Q: What does DFT (r2SCAN) give for RhPd2 in No. 164?
A: The mean atomic volume is 14.7 Å3/atom.

Task: estimate the r2SCAN+rVV10 result for In4SnSe8 in No. 160.
Answer: mean atomic volume 26.9 Å3/atom

Task: estimate the DFT-PBEsol result for Sr3TeO6 in R-3.
Answer: mean atomic volume 14.9 Å3/atom
Experiment gives Sr3TeO6 (P-1) a volume of 14.36 Å³/atom (296 K, diffraction).

Q: What does DFT (r2SCAN) give for D024 TiPd3 in P63/mmc?
A: The mean atomic volume is 14.8 Å3/atom.
When TiPd3 (Pm-3m) is measured, the volume is 13.94 Å³/atom (diffraction).

Task: estimate the DFT (r2SCAN) result for BiPd2Te3 in No. 164.
Answer: mean atomic volume 25.7 Å3/atom

Q: What does DFT (r2SCAN) give for Pd5Hg3 in No. 65?
A: The mean atomic volume is 16.9 Å3/atom.

Q: What does hybrid DFT (HSE06) give for InO in No. 61?
A: The mean atomic volume is 19.9 Å3/atom.

Task: estimate the optB86b-vdW result for trigonal GeSb4Te7.
Answer: mean atomic volume 31.5 Å3/atom

Task: estimate the DFT (r2SCAN) result for D024 HfPt3 in No. 194.
Answer: mean atomic volume 16.1 Å3/atom
In the lab, HfPt3 (P63/mmc) shows a volume of 15.83 Å³/atom (diffraction).

Q: What does hybrid DFT (HSE06) give for AlGeTe3 in No. 162?
A: The mean atomic volume is 32.4 Å3/atom.

Q: What does r2SCAN+U give for Y7Cu16RhO32 in C2?
A: The mean atomic volume is 10.7 Å3/atom.

Task: estimate the DFT (r2SCAN) result for PbP7 in P21/c.
Answer: mean atomic volume 22.5 Å3/atom